r2SCAN+D4 gives InGa5Se5S in Cm a computed direct gap E_g,dir of 1.407 eV.

hybrid DFT (HSE06) predicts that L12 Fe₃Ge (uniaxial [111] strain of -3%, laterally clamped) (remark: without LO-TO splitting) has a maximum zone-center phonon frequency (no LO-TO splitting) of 314 cm^-1.

MS-B86bl gives A15 Cr3Pt in Pm-3n (at 4.5 GPa) an atomic volume of 12.1 A^3/atom. In experiments on Cr3Pt (Pm-3n) at ambient pressure, the volume is 13.08 Å³/atom (diffraction).

DFT (PBEsol) gives IrPdCuGa in F-43m an electronic density of states near the Fermi level (within about 0.2 eV) of 0.356 states/eV per atom, a mean Fermi speed of 5.598 10⁵ m/s, a VRH shear modulus G of 72.03 GPa, a Hill-averaged Young's modulus of 194.9 GPa, an elastic constant C11 of 268.3 GPa and an elastic constant C12 of 196.4 GPa.

DFT (r2SCAN) gives cubic GaN (under biaxial strain of +2.4% in the (110) plane) a low-frequency dielectric constant of 10.6. Measurements on unstrained GaN (zincblende, F-43m) find a static permittivity of 9.3.

PBEsol+DMFT predicts that FeAl in Imma has a largest lasting magnetic moment of any d shell in the paramagnetic regime of 1.189 Bohr magnetons, a largest instantaneous d-electron local moment of 2.006 Bohr magnetons and a quasiparticle mass enhancement 1/Z of 3.194.

optB88-vdW gives WTaCu₂ intermetallic in P6̄m2 an electronic density of states near the Fermi level (within about 0.2 eV) of 0.698 states/eV per atom and a mean Fermi speed of 4.638 10⁵ m/s.

PET-OMAD-S (machine-learned potential) gives Ge₅SSe₂Te₂ in R3m (remark: without LO-TO splitting) a maximum zone-center phonon frequency (no LO-TO splitting) of 230 cm^-1.

r2SCAN-L predicts that Rh₃Hg₂Sb (rhodium mercury antimonide) in P3̄m1 (remark: doubtful: it includes the strain energy of another functional's geometry) has an E_form of 0.01 eV/atom.

DFT (r2SCAN) gives ScInS₂ (scandium indium sulfide) in R3̄m an E_form of -1.53 eV/atom.

TM gives Ba2ZrTiO6 in Fm-3m (+1.5% uniaxial strain along [111]) a computed E_gap of 2.40 eV. Experiment gives unstrained Ba2ZrTiO6 (alloy, Pm-3m) a band gap of 3.3 eV (diffuse reflectance).

DFT (r2SCAN) gives Cd₂Mn₅Te₇ (cadmium manganese telluride) in R3m (keeping the Cd₂Zn₅Te₇ lattice) a computed E_gap of 0.49 eV.

DFT (r2SCAN) predicts that At₃CaNa in P6₃/mmc has a density of 4.734 g/cc, an avg. NN distance r_NN of 3.415 Å, a length of lattice vector a of 8.536 Å, a c-axis lattice parameter of 7.705 Å and a ⟨d_NN⟩ (Na site, 12-fold coordination) of 4.396 Å.

DFT (PBEsol) predicts that Al2AsP in C222 has a harmonic mean of the directional hole effective masses of 0.290 m₀, a VRH shear modulus G of 42.54 GPa, a Hill-averaged Young's modulus of 108.3 GPa, a Poisson's ratio (Voigt–Reuss–Hill average) of 0.273 and an empirical Vickers hardness estimate of 6.423 GPa.

DFT (r2SCAN) predicts that Ti₃Ru₄Pt intermetallic in Pmmm has a density of 10.67 g/cc, an avg. NN distance r_NN of 2.611 Å, a length of lattice vector a of 3.166 Å, a lattice parameter b of 4.278 Å, a c-axis lattice parameter of 8.537 Å and a ⟨d_NN⟩ (Pt site, 8-fold coordination) of 2.679 Å.

DFT (r2SCAN) predicts that HfV₃C₄ (hafnium vanadium carbide) in Pm3̄m has a Poisson's ratio (Voigt–Reuss–Hill average) of 0.213, a longitudinal acoustic velocity (polycrystalline average) of 8.382 km/s, a polycrystalline shear wave velocity of 5.060 km/s and a Θ_D (elastic) of 776.0 K.

hybrid DFT (HSE06) gives ScInSe₂ (scandium indium selenide) in P6₃/mmc (under biaxial strain of +1% in the (0001) plane) a lowest ω_opt(Γ) (< 0 if imaginary) of 35.75 cm^-1.

r2SCAN+rVV10 gives PdNi₂Ga intermetallic in P4/mmm a magnetic moment per atom of 0.23 μ_B/atom.

DFT (r2SCAN) gives CuBiW₂O₈ (copper bismuth tungsten oxide) in P1 (under biaxial strain of -0.5% in the (001) plane) a ΔE vs. the undeformed cell of 0.397 meV/atom and a ⟨σ_∥⟩ (tension positive) of -0.947 GPa.

PET-OMAD-S (machine-learned potential) predicts that La2CdAl7 in P4mm has an elastic constant C44 of 18.76 GPa, a Poisson's ratio (Voigt–Reuss–Hill average) of 0.354, a longitudinal acoustic velocity (polycrystalline average) of 4.527 km/s, a polycrystalline shear wave velocity of 2.152 km/s and a Θ_D (elastic) of 261.2 K.

DFT (PBEsol) gives Rb4HgP2 in R-3m an effective mass of electrons of 0.28 m₀.

HSE06+D3(BJ) gives InGa2TeSe2 in P3m1 a computed E_gap of 0.91 eV.

DFT (PBEsol) predicts that GaAlAsSb in P3m1 has a B_0 of 61 GPa.

DFT (LDA) gives BaPtCu₄ intermetallic in P6̄m2 (remark: doubtful: it includes the strain energy of another functional's geometry) an E_form of -0.12 eV/atom.

DFT (PBEsol) gives HfNbMn2 in P4/mmm an elastic constant C12 of 112.4 GPa, an elastic constant C13 of 116.2 GPa, an elastic constant C33 of 377.6 GPa, an elastic constant C44 of 59.38 GPa, a largest single-site spin moment (m_max) of 0.264 Bohr magnetons and a Poisson's ratio (Voigt–Reuss–Hill average) of 0.322.

PBEsol+D3 gives Cd₄STe₄Zn in R3m an atomic volume of 30.6 A^3/atom.

PBEsol on HSE06 bands+SOC gives Sr₂CdO₃ (strontium cadmium oxide) in P3̄m1 an electron mobility (directional average, 300 K) of 113.5 cm2/V·s, a basal-plane component of the electron mobility tensor at room temperature of 115.4 cm2/V·s and a mobility of electrons parallel to the c axis at room temperature of 109.8 cm2/V·s.

TM gives AlNbO₄ (aluminum niobium oxide) in Pnc2 (uniaxially strained by +0.8% along [100]) an atomic volume of 10.1 A^3/atom.

DFT (r2SCAN) gives Cs₂HgSe₄Si in I4̄ a lowest ω_opt(Γ) (< 0 if imaginary) of 10.30 cm^-1.

PET-MAD-S 1.6 (machine-learned potential) predicts that Mg₂SeTe in P3m1 has an atomic volume of 29.9 A^3/atom.

PET-OMat-S+D3(BJ) (machine-learned potential) predicts that ZrW₂O₈ (zirconium tungsten oxide) in P3̄m1 (remark: doubtful: the cell is unstable against strain in DFT) has a VRH shear modulus G of 7.46 GPa, a Hill-averaged Young's modulus of 21.01 GPa, an elastic constant C11 of 96.43 GPa, an elastic constant C12 of 64.91 GPa, an elastic constant C13 of 25.27 GPa and an elastic constant C33 of 25.61 GPa.

hybrid DFT (HSE06) gives ClI₅Rb₂Zr in I4mm an atomic volume of 43.7 A^3/atom.